Computed values

tantalum boride Ta3B4 (Immm, No. 71), (001) plane strained biaxially by -1.2%
functional: PBEsol
V/N: 10 Å^3/atom
lab value: unstrained Ta3B4 (Immm): volume = 10.30 Å³/atom (diffraction)